{"compound": "zinc-blende SnGe", "system": "-0.5% uniaxial strain along [111]", "method": "CHGNet 0.3.0 (machine-learned potential)", "energy relative to the unstrained cell [meV/atom]": -0.006, "uniaxial stress, positive in tension [GPa]": 0.009}
{"compound": "KBaZrNbO6", "space_group": "F-43m", "method": "MACE-MPA-0 (machine-learned potential)", "lowest optical phonon at the zone centre (negative if imaginary) [cm⁻¹]": 60.86}
{"compound": "TaNb2AsO10", "space_group": "Pm", "system": "-3% uniaxial strain along [010]", "method": "SCAN", "hole mass (harmonic mean over directions) [m_e]": 1.787}
{"compound": "Hf3CN2", "space_group": "P-3m1", "system": "-2% uniaxial strain along [0001]", "method": "optB88-vdW", "density of states within about 0.2 eV of the Fermi level [states/eV per atom]": 0.257}
{"compound": "HfZrSe4", "space_group": "R-3m", "system": "+3% biaxial strain in the (0001) plane", "method": "PBEsol", "density of states within about 0.2 eV of the Fermi level [states/eV per atom]": 0.286, "energy relative to the unstrained cell [meV/atom]": 24.82, "mean in-plane stress, positive in tension [GPa]": 6.069}
{"compound": "yuanjiangite (AuSn)", "method": "r2SCAN", "density of states within about 0.2 eV of the Fermi level [states/eV per atom]": 0.307, "mean Fermi velocity [10⁵ m/s]": 11.86}
{"compound": "Ga2Se2Te", "space_group": "R3m", "method": "PBE+D3(BJ)", "lattice constant a [Å]": 3.755, "lattice constant c [Å]": 28.29, "density [g/cm³]": 6.128, "mean distance to the nearest neighbour [Å]": 2.629}
{"compound": "Pt4S3Se3Te2", "space_group": "Pm", "system": "+4.5% uniaxial strain along [100]", "method": "LDA", "remark": "doubtful: it includes the strain energy of another functional's geometry", "energy relative to the unstrained cell [meV/atom]": 6.826}
{"compound": "BaSrTi2O6", "space_group": "P4/mmm", "system": "+1% uniaxial strain along [001], other dimensions held", "method": "PET-OMat-S (machine-learned potential)", "energy relative to the unstrained cell [meV/atom]": 1.082, "uniaxial stress, positive in tension [GPa]": 2.714}
{"compound": "TiBiCo2O6", "space_group": "R3", "method": "PET-OMat-S (machine-learned potential)", "elastic constant C44 [GPa]": 41.75, "Poisson's ratio (Hill average)": 0.337, "longitudinal speed of sound in a polycrystal [km/s]": 5.466, "transverse speed of sound in a polycrystal [km/s]": 2.708, "elastic Debye temperature [K]": 402.9}
{"compound": "WMo3S3Se5", "space_group": "P3m1", "method": "r2SCAN", "mean electron mass [m_e]": 0.60}
{"compound": "TaSbSe5", "space_group": "I4mm", "method": "PBEsol", "density [g/cm³]": 3.708, "mean distance to the nearest neighbour [Å]": 2.485, "lattice constant a [Å]": 6.496, "lattice constant c [Å]": 14.81, "mean distance from the Se site to its 2 nearest neighbours [Å]": 2.624}
{"compound": "rock-salt GaAs", "space_group": "Fm-3m", "experiment": "GaAs (F-43m): volume = 22.59 Å³/atom (diffraction)", "method": "GFN1-xTB (tight binding)", "volume [Å³/atom]": 20}
{"compound": "CuBiO2", "space_group": "Immm", "system": "-1.5% biaxial strain in the (010) plane", "method": "HSE06", "computed smallest direct gap [eV]": 1.697}
{"compound": "FeCo2Pt", "space_group": "Fm-3m", "method": "PBE", "volume [Å³/atom]": 13}
{"compound": "Ga2TeSe", "space_group": "P3m1", "experiment": "GaTe0.5Se0.5 (alloy, monoclinic, C2/m): band gap = 1.8 eV (nanostructure, photoluminescence)", "method": "GW (G0W0@PBE)", "computed band gap [eV]": 1.2}
{"compound": "CoNi2Si6", "space_group": "P-3m1", "system": "-1.5% biaxial strain in the (0001) plane", "method": "PBEsol", "lattice constant a [Å]": 3.708, "lattice constant c [Å]": 9.414, "density [g/cm³]": 5.109, "mean distance to the nearest neighbour [Å]": 2.278, "shortest distance from Co to its first shell of neighbours [Å]": 2.271, "longest distance from Co to its first shell of neighbours [Å]": 2.275}
{"compound": "Ag2Ni3Sn2", "space_group": "Cm", "method": "MACE-MPA-0 (machine-learned potential)", "shear modulus (Hill average) [GPa]": 24.91, "Young's modulus (Hill average) [GPa]": 67.93, "Poisson's ratio (Hill average)": 0.363, "longitudinal speed of sound in a polycrystal [km/s]": 3.658, "transverse speed of sound in a polycrystal [km/s]": 1.694, "elastic Debye temperature [K]": 220.1}
{"compound": "NbTiSi2", "space_group": "Cmmm", "method": "PBEsol", "density of states within about 0.2 eV of the Fermi level [states/eV per atom]": 0.552}
{"compound": "Mg4Se3Te", "space_group": "P3m1", "method": "SevenNet-0 (machine-learned potential)", "shear modulus (Hill average) [GPa]": 15.64, "Young's modulus (Hill average) [GPa]": 41.64, "elastic constant C11 [GPa]": 64.34, "elastic constant C12 [GPa]": 32.40, "elastic constant C13 [GPa]": 27.39, "elastic constant C33 [GPa]": 66.26}
{"compound": "wurtzite CdTe", "space_group": "P63mc", "system": "+1% uniaxial strain along [1-100], other dimensions held", "experiment": "CdTe (wurtzite, P63mc): band gap = 1.53 eV (nanostructure, micro-photoluminescence)", "method": "PBE0@PBE", "computed band gap [eV]": 2.2}
{"compound": "SnGeSb4Te8", "system": "2D sheet", "method": "RPBE", "remark": "doubtful", "electron affinity [eV]": 4.8}
{"compound": "Nb5N6", "space_group": "P63/mcm", "system": "+2% biaxial strain in the (11-20) plane, other dimensions held", "method": "r2SCAN", "density of states within about 0.4 eV of the Fermi level [states/eV per atom]": 0.293, "mean in-plane stress, positive in tension [GPa]": 12.59}
{"compound": "CoPt3Ni2Cu6", "space_group": "Pmm2", "system": "+2.4% biaxial strain in the (100) plane", "method": "PBE", "computed band gap [eV]": 0.0}
{"compound": "MnCdTe2", "space_group": "R3m", "system": "spins alternating (10-11) planes", "method": "PBEsol", "largest spin moment on one atom [μB]": 4.101, "energy relative to the ferromagnetic start [meV per Mn atom]": -115.1}
{"compound": "Zr4InAlN2", "space_group": "P-6m2", "system": "+2% biaxial strain in the (0001) plane", "method": "PET-OMAD-S (machine-learned potential)", "energy relative to the unstrained cell [meV/atom]": 9.781, "mean in-plane stress, positive in tension [GPa]": 4.582}
{"compound": "B4AlSbAs4", "space_group": "Cm", "method": "HSE06@PBE", "computed band gap [eV]": 1.3}
{"compound": "Ni3AlC", "space_group": "Pm-3m", "method": "PBEsol", "volume [Å³/atom]": 10}
{"compound": "CdZn5O6", "space_group": "Cm", "method": "revPBE+D3(BJ)", "remark": "doubtful: it includes the strain energy of another functional's geometry", "energy of formation [eV/atom]": -1.2}
{"compound": "1T-CrS2", "system": "+1.6% biaxial strain in the (0001) plane", "method": "rev-vdW-DF2", "density of states within about 0.2 eV of the Fermi level [states/eV per atom]": 0.671, "mean Fermi velocity [10⁵ m/s]": 2.747, "spin polarisation near the Fermi level [%]": 84.78, "largest spin moment on one atom [μB]": 2.347, "energy relative to the unstrained cell [meV/atom]": 3.770, "mean in-plane stress, positive in tension [GPa]": 2.402}
{"compound": "LiCuMn2O4", "space_group": "P-1", "method": "PET-OMat-S (machine-learned potential)", "lowest optical phonon at the zone centre (negative if imaginary) [cm⁻¹]": -111.3}
{"compound": "ZrTiGe2Si2", "space_group": "P2", "system": "+1% biaxial strain in the (001) plane", "method": "SCAN", "density of states within about 0.4 eV of the Fermi level [states/eV per atom]": 0.355}